Simulation summary

## WO₂ (tungsten oxide) (Fm3̄m)
HSE06 results
V/N: 10 Å³/atom
measured: WO2 (P21/c): volume = 11.09 Å³/atom (diffraction)

## L12 AuNi₃
PBEsol results
V/N: 12 Å³/atom

## GeSiC (Imm2), +3% uniaxial strain along [100]
GFN1-xTB (tight binding) results
V/N: 16 Å³/atom

## Mg₂Pd₃Ga intermetallic (P3̄m1)
HSE06 results
V/N: 15 Å³/atom

## CaAgZnAl2 (Imm2)
BEEF-vdW results
V/N: 21 Å³/atom

## CaSn₂S₃ (calcium tin sulfide) (I4/mmm)
PET-OMAD-S (machine-learned potential) results
V/N: 23 Å³/atom

## LuHAt₂ (P6₃/mmc), pressure: 4 GPa
HSE06+D3 results
V/N: 24 Å³/atom

## Co₂FeSi (cobalt iron silicide) (Fm3̄m), uniaxial strain ε = -2.4% along [001]
HSE06 results
V/N: 11 Å³/atom

## Au₂AgPdIn₂ intermetallic (P4̄m2)
r2SCAN results
V/N: 21 Å³/atom

## CdGaSbSe (R3m), -1% equibiaxial strain in (0001)
HSE06 results
V/N: 29 Å³/atom

## Cs2AgBiCl6 double perovskite (Fm-3m), -1.6% biaxial strain in the (001) plane
MACE-MPA-0 (machine-learned potential) results
V/N: 33 Å³/atom
measured: unstrained Cs2AgBiCl6 (Fm-3m): volume = 31.43 Å³/atom (293 K, diffraction)

## Ag2Cu3 (R-3m)
LDA results
V/N: 14 Å³/atom